According to DFT (r2SCAN), Ag3SnP7 in No. 11 (+1% biaxial strain in the (001) plane) has a lattice parameter along the a axis of 6.441 Å, a b lattice parameter of 11.25 Å, a c-axis length of 6.513 Å, a D_calc of 4.894 g/cm3, a mean nearest-neighbor separation of 2.317 Å and a minimum first-shell distance around Sn of 2.635 Å. When Ag3SnP7 (P21/m) is measured, a = 6.36, b = 11.071, c = 6.518 Å (diffraction structure determination, on the paper's own axes). According to DFT (r2SCAN), Ti8N5 in No. 115 has a lattice parameter along the a axis of 4.187 Å, a c-axis length of 8.595 Å, a D_calc of 4.991 g/cm3, a mean nearest-neighbor separation of 2.054 Å, a minimum first-shell distance around N of 2.006 Å and a maximum first-shell N–neighbour separation r_max of 2.200 Å. At the DFT (PBEsol) level, Al4PAs3 in No. 8 (-2.25% biaxial strain in the (001) plane) shows a lattice parameter along the a axis of 14.42 Å, a b lattice parameter of 3.882 Å, a c-axis length of 6.927 Å, a D_calc of 3.482 g/cm3, a mean nearest-neighbor separation of 2.395 Å and a minimum first-shell distance around As of 2.414 Å. At the DFT (PBE) level, Na2Pb2Cl3I3 in No. 115 (at 1 GPa) shows a lattice parameter along the a axis of 5.675 Å, a c-axis length of 12.56 Å, a D_calc of 3.889 g/cm3, a mean nearest-neighbor separation of 3.096 Å, a minimum first-shell distance around I of 3.051 Å and a maximum first-shell I–neighbour separation r_max of 4.013 Å. According to DFT (PBE), MgSiN2 (magnesium silicon nitride) in No. 156 (+0.5% biaxial strain in the (0001) plane) has a lattice parameter along the a axis of 3.124 Å, a c-axis length of 5.294 Å, a D_calc of 2.984 g/cm3, a mean nearest-neighbor separation of 1.797 Å, a minimum first-shell distance around Si of 1.647 Å and a maximum first-shell Si–neighbour separation r_max of 1.647 Å. Experimentally, unstrained MgSiN2 (Pna21) has a density of 3140 kg/m³ (ceramic, 300 K). According to DFT (PBE), Sr2TiRuO6 in No. 123 (-0.75% biaxial strain in the (001) plane) has a lattice parameter along the a axis of 5.568 Å, a c-axis length of 3.906 Å, a D_calc of 5.761 g/cm3, a mean nearest-neighbor separation of 2.115 Å, a minimum first-shell distance around O of 1.949 Å and a maximum first-shell O–neighbour separation r_max of 1.988 Å. According to DFT (PBEsol), hcp copper (+1% biaxial strain in the (0001) plane) has a lattice parameter along the a axis of 2.539 Å, a c-axis length of 4.121 Å, a D_calc of 9.173 g/cm3, a mean nearest-neighbor separation of 2.529 Å, a minimum first-shell distance around Cu of 2.529 Å and a maximum first-shell Cu–neighbour separation r_max of 2.539 Å. Experiment gives unstrained Cu (fcc, Fm-3m) a density of 8.93 g/cm³. At the DFT (PBEsol) level, MnS (manganese monosulfide) in No. 166 shows a lattice parameter along the a axis of 3.572 Å, a c-axis length of 8.651 Å, a D_calc of 4.533 g/cm3 and a mean nearest-neighbor separation of 2.517 Å. When MnS (α, cubic, Fm-3m) is measured, the density is 4 g/cm³ (298 K). According to DFT (PBEsol), Mn4NiZn5 in No. 65 (+1% biaxial strain in the (001) plane) has a lattice parameter along the a axis of 4.165 Å, a b lattice parameter of 20.79 Å, a c-axis length of 2.872 Å, a D_calc of 8.083 g/cm3, a mean nearest-neighbor separation of 2.505 Å and a minimum first-shell distance around Mn of 2.533 Å. According to DFT (PBE), CuAu-ordered Ga2SbAs in No. 115 (+1% biaxial strain in the (001) plane) has a lattice parameter along the a axis of 4.277 Å, a c-axis length of 5.930 Å, a D_calc of 5.144 g/cm3, a mean nearest-neighbor separation of 2.575 Å, a minimum first-shell distance around As of 2.547 Å and a maximum first-shell As–neighbour separation r_max of 2.547 Å. At the DFT (PBEsol) level, In2Ga4AlP7 in No. 44 shows a lattice parameter along the a axis of 3.931 Å, a b lattice parameter of 3.933 Å, a c-axis length of 39.08 Å, a D_calc of 4.136 g/cm3 and a mean nearest-neighbor separation of 2.400 Å. According to DFT (PBE), Ge3Si in No. 156 (-1.5% biaxial strain in the (0001) plane) has a lattice parameter along the a axis of 3.944 Å, a c-axis length of 13.20 Å, a D_calc of 4.596 g/cm3, a mean nearest-neighbor separation of 2.423 Å, a minimum first-shell distance around Ge of 2.411 Å and a maximum first-shell Ge–neighbour separation r_max of 2.492 Å. According to PBE+D3(BJ), Mo3VS8 in No. 44 (+1% uniaxial strain along [001]) has a lattice parameter along the a axis of 3.140 Å, a b lattice parameter of 23.69 Å, a c-axis length of 5.511 Å, a D_calc of 4.824 g/cm3, a mean nearest-neighbor separation of 2.375 Å and a minimum first-shell distance around S of 2.338 Å. According to DFT (PBEsol), GaAlO3 in R3c (+0.5% uniaxial strain along [1-100]) has a lattice parameter along the a axis of 4.904 Å, a c-axis length of 13.19 Å, a D_calc of 5.268 g/cm3, a mean nearest-neighbor separation of 1.885 Å, a minimum first-shell distance around O of 1.874 Å and a maximum first-shell O–neighbour separation r_max of 2.098 Å. According to DFT (r2SCAN), Na4SnO3 in No. 9 has a lattice parameter along the a axis of 5.784 Å, a b lattice parameter of 16.58 Å, a c-axis length of 5.851 Å, a D_calc of 3.260 g/cm3, a mean nearest-neighbor separation of 2.165 Å and a conventional-cell β of 110.1 °. At the DFT (r2SCAN) level, HfMoSi2C4 in No. 156 shows a lattice parameter along the a axis of 3.224 Å, a c-axis length of 10.96 Å, a D_calc of 6.371 g/cm3, a mean nearest-neighbor separation of 1.942 Å, a minimum first-shell distance around Hf of 2.079 Å and a maximum first-shell Hf–neighbour separation r_max of 2.233 Å. According to DFT (PBE), Zr2Co2BiSb in No. 160 has a lattice parameter along the a axis of 4.352 Å, a c-axis length of 21.38 Å, a D_calc of 8.966 g/cm3 and a mean nearest-neighbor separation of 2.629 Å. According to DFT (PBEsol), HfVCSi in R3m (at 5 GPa) has a lattice parameter along the a axis of 3.058 Å, a c-axis length of 19.29 Å, a D_calc of 8.599 g/cm3, a mean nearest-neighbor separation of 2.218 Å, a minimum first-shell distance around Si of 2.578 Å and a maximum first-shell Si–neighbour separation r_max of 3.058 Å. At the DFT (PBE) level, Hf3Zr4Sn in No. 25 (+3% uniaxial strain along [001]) shows a lattice parameter along the a axis of 3.196 Å, a b lattice parameter of 10.13 Å, a c-axis length of 5.703 Å, a D_calc of 9.165 g/cm3, a mean nearest-neighbor separation of 3.129 Å and a minimum first-shell distance around Hf of 3.119 Å. According to r2SCAN+D3(BJ), TaW2MoS8 in No. 156 (-1.5% uniaxial strain along [1-100]) has a lattice parameter along the a axis of 3.175 Å, a c-axis length of 24.66 Å, a D_calc of 6.884 g/cm3, a mean nearest-neighbor separation of 2.406 Å, a minimum first-shell distance around S of 2.395 Å and a maximum first-shell S–neighbour separation r_max of 2.440 Å. According to DFT (r2SCAN), ScZn2Se3F in No. 187 (at 8 GPa) has a lattice parameter along the a axis of 3.681 Å, a c-axis length of 9.749 Å, a D_calc of 6.266 g/cm3, a mean nearest-neighbor separation of 2.447 Å, a minimum first-shell distance around Se of 2.569 Å and a maximum first-shell Se–neighbour separation r_max of 2.872 Å. At the DFT (PBEsol) level, GaBP2 in No. 115 (at 15 GPa) shows a lattice parameter along the a axis of 3.342 Å, a c-axis length of 4.989 Å, a D_calc of 4.246 g/cm3, a mean nearest-neighbor separation of 2.028 Å, a minimum first-shell distance around Ga of 2.220 Å and a maximum first-shell Ga–neighbour separation r_max of 2.220 Å. According to DFT (PBEsol), CsCl-type potassium iodide has a lattice parameter along the a axis of 4.228 Å, a D_calc of 3.648 g/cm3 and a mean nearest-neighbor separation of 3.661 Å. As measured, KI (B1, Fm-3m) has a density of 3.13 g/cm³. At the DFT (PBE) level, Cd3HgZn2Te6 in No. 156 (at 3 GPa) shows a lattice parameter along the a axis of 4.444 Å, a c-axis length of 22.14 Å, a D_calc of 6.290 g/cm3, a mean nearest-neighbor separation of 2.709 Å, a minimum first-shell distance around Te of 2.625 Å and a maximum first-shell Te–neighbour separation r_max of 2.792 Å.